Simulation summary

cubic potassium silicofluoride
functional: r2SCAN+rVV10
atomic volume: 13.9 Å³ per atom
experiment: volume = 14.99 Å³/atom (diffraction)

CeNiAl2 in Cmcm, no. 63
functional: DFT-r2SCAN
atomic volume: 19.1 Å³ per atom

Re3Ni in P63/mmc, no. 194
functional: DFT-r2SCAN
atomic volume: 13.6 Å³ per atom

Cu2MgSnS4 in I-42m
functional: DFT-r2SCAN
atomic volume: 20.6 Å³ per atom

potassium hexafluorotitanate(IV) in P-3m1, no. 164
functional: r2SCAN+rVV10
atomic volume: 13.9 Å³ per atom
experiment: volume = 14.63 Å³/atom (diffraction)

Tl2HgGeTe4 in I-42m, no. 121
functional: r2SCAN+rVV10
atomic volume: 31.6 Å³ per atom
experiment: volume = 30.85 Å³/atom (175 K, diffraction)

sodium indate in R-3m, no. 166
functional: DFT-HSE06
atomic volume: 12.4 Å³ per atom

ScNi2Al in Fm-3m
functional: DFT-r2SCAN
atomic volume: 13.6 Å³ per atom

TlLuTe2 in R-3m, no. 166
functional: r2SCAN+rVV10
atomic volume: 33.2 Å³ per atom

lithium zinc phosphide in P63mc, no. 186
functional: DFT-r2SCAN
atomic volume: 15.0 Å³ per atom
experiment: LiZnP (F-43m): volume = 16.08 Å³/atom (diffraction)

L10 CoPt
functional: DFT-r2SCAN
atomic volume: 13.3 Å³ per atom
experiment: volume = 13.34 Å³/atom (diffraction)

LuInSe2 in R-3m
functional: r2SCAN+rVV10
atomic volume: 27.1 Å³ per atom

Heusler Ni2HfAl
functional: DFT-PBEsol
atomic volume: 13.7 Å³ per atom

marcasite-type ruthenium diphosphide
functional: DFT-r2SCAN
atomic volume: 14.6 Å³ per atom
experiment: volume = 14.42 Å³/atom (diffraction)

L10 TiGa in P4/mmm, no. 123
functional: DFT-r2SCAN
atomic volume: 15.4 Å³ per atom